Simulation summary

Calculations on Ba substituting for K in KHgC2N2I (Cmcm) (1 in 6) with N12 (remark: doubtful: it includes the strain energy of another functional's geometry) yield a substitution energy of -0.46 eV.
Calculations on a MnMg₄STe₄(100) slab (I4̄) (4.9 Å thick film) with PBEsol yield a net moment of 0.50 μB/atom.
Calculations on a neutral Pt vacancy (site 2 of 5) in RuPt14Pd (P4/mmm) (32-atom cell, from the pure elements) with HSE06 (remark: doubtful: it includes the strain energy of another functional's geometry) yield a defect formation energy of 1.30 eV.
Calculations on Al substituting for Mo in scheelite-type CaMoO4 (I41/a) (25% Al) with HSE06 yield a computed widest gap near the Fermi level of 2.288 eV, a computed gap between filled and empty levels of 0.916 eV, a net spin moment of the cell of 3 μB and a largest spin moment on one atom of 0.633 μB. Measurements on undoped CaMoO4 (I41/a) find a band gap of 3.87 eV (powder, optical band gap).
Calculations on the (100) surface of W7Ag (Cmmm) (6.3 Å film) with PBEsol yield a density of states within about 0.2 eV of the Fermi level of 0.817 states/eV per atom.
With r²SCAN+D3(BJ), we obtain for black phosphorus a lattice constant a of 3.288 Å, a lattice constant b of 10.60 Å and a lattice constant c of 4.441 Å. When it is measured, a = 3.32 Å (oC8, on the paper's own axes).
With PBEsol, we obtain for a neutral Ir-on-Rh antisite in La2Ir3RhSi4 (P-4m2) (40-atom cell, from the pure elements) a defect formation energy of 0.12 eV.
Calculations on a SnGaBa₂As(010) slab (P2₁/m) (6.9 Å thick film) with r2SCAN yield an ionization energy of 3.40 eV.
Calculations on a (100) slab of CrP (chromium phosphide) (I4₁md) (10.5 Å thick film) with r2SCAN (remark: doubtful: it includes the strain energy of another functional's geometry) yield a surface energy of 1.92 J/m2.
With r2SCAN, we obtain for YZr5Ti6Ir6 (P-1) (far pair) a density of states within about 0.4 eV of the Fermi level of 0.735 states/eV per atom.
Calculations on a Pd₂MoGe₃(010) slab (Pmc2₁) (9.3 Å thick film) with r2SCAN yield a mean distance to the nearest neighbour of 2.504 Å, a distance between the film's outermost nuclei of 8.132 Å and a shortest distance between two atoms of 2.475 Å.
With HSE06, we obtain for a neutral vacancy on the silicon sublattice (site 2 of 3) in VTi₂Si₃ (Amm2) (36-site supercell) a density of states within about 0.4 eV of the Fermi level of 0.448 states/eV per atom.
Calculations on a GaTi₄C₂Se(112̄0) slab (P6̄m2) (7.8 Å thick film) with PBEsol yield a density of states within about 0.2 eV of the Fermi level of 0.671 states/eV per atom.
With HSE06, we obtain for a Zn₄Pd₅Zr(110) slab (P4/mmm) (8.5 Å thick film) (remark: doubtful: it includes the strain energy of another functional's geometry) a surface energy of 1.35 J/m2.
Calculations on In₃Y₃Se₅S (Cm) with LDA (remark: doubtful: it includes the strain energy of another functional's geometry) yield an energy of formation of -1.31 eV/atom.
Calculations on chromium incorporated on the titanium sublattice in Au₄Ti (C2/m) (substitution level 1/6) with BEEF-vdW yield a density of states within about 0.4 eV of the Fermi level of 0.547 states/eV per atom, a spin polarisation near the Fermi level of 15.50 %, a net spin moment of the cell of 4.126 μB and a largest spin moment on one atom of 3.711 μB.
Calculations on the (100) surface of Ga5P3As2 (C2) (13.1 Å film) with r2SCAN yield an electron affinity of 3.75 eV.
With HSE06, we obtain for Pd substituting for Pt in Ir2Pt (P-3m1) (1 in 9) a density of states within about 0.4 eV of the Fermi level of 0.835 states/eV per atom.
Calculations on an atomically thin sheet of ZrSeTe (P6₃mc) (number of layers: 1) with LDA yield a computed band gap of 0.00 eV.
Calculations on a Cu₄Co₃(112̄0) slab (R3m) (5.0 Å thick film) with MEAM (force field) yield a surface energy of 1.66 J/m2.
With WC, we obtain for La3FeAu (C2/m) a net moment of 0.28 μB/atom.
Calculations on SrI2 (R-3m) with MACE-MPA-0+D3(BJ) (machine-learned potential) yield a volume of 44.9 Å³/atom. As measured, SrI2 (Pbca) has a volume of 41.45 Å³/atom (diffraction).
With r2SCAN, we obtain for Hf substituting for Y (site 3 of 4) in Y4CuSn8 (Pmm2) (1 in 8) a substitution energy of 1.43 eV.
Calculations on A15 IrV₃ with vdW-DF yield a density of states within about 0.4 eV of the Fermi level of 0.828 states/eV per atom.
With HSE06, we obtain for a LiNbO3-type magnesium metastannate(112̄0) slab (7.9 Å thick film) a mean distance to the nearest neighbour of 1.991 Å, a distance between the film's outermost nuclei of 7.277 Å and a shortest distance between two atoms of 1.903 Å.
With r²SCAN+D3(BJ)-ATM, we obtain for a neutral Zr vacancy in Sr2ZrTiO6 (C2/m) (40-atom cell) (remark: doubtful: the moment doesn't fit the electron count, so bands are partly filled on this k-mesh) a net spin moment of the cell of 3.845 μB and a largest spin moment on one atom of 0.729 μB.
With r2SCAN, we obtain for a neutral aluminum-on-cobalt antisite in Al₄CoRh₂ (P4/mmm) (28-site supercell) a density of states within about 0.4 eV of the Fermi level of 0.315 states/eV per atom, a spin polarisation near the Fermi level of 12.20 %, a net spin moment of the cell of 1.738 μB and a largest spin moment on one atom of 1.049 μB.
Calculations on Ge substituting for B in GaBNP (Pmc21) (1 in 8) with HSE06 (remark: doubtful: it includes the strain energy of another functional's geometry) yield a substitution energy of 2.26 eV.
With HSE06, we obtain for an Al₃B₂As₅(100) slab (I4̄m2) (7.4 Å thick film) an electron affinity of 4.29 eV.
Calculations on Sn₂SiSe₂S₂ (Cm) with HSE06 yield a density of 3.811 g/cm³, a mean distance to the nearest neighbour of 2.305 Å, a lattice constant a of 10.02 Å, a lattice constant b of 7.839 Å, a lattice constant c of 6.209 Å and a β of the conventional cell of 119.4 °.
With r2SCAN, we obtain for a neutral magnesium-on-silver antisite (site 2 of 5) in Sn₃Ag₁₂Mg (P4/mmm) (32-site supercell) a density of states within about 0.4 eV of the Fermi level of 0.287 states/eV per atom.
With HSE06, we obtain for a neutral In interstitial in Y3AgIn5 (P31m) (27-atom cell) a density of states within about 0.4 eV of the Fermi level of 0.400 states/eV per atom.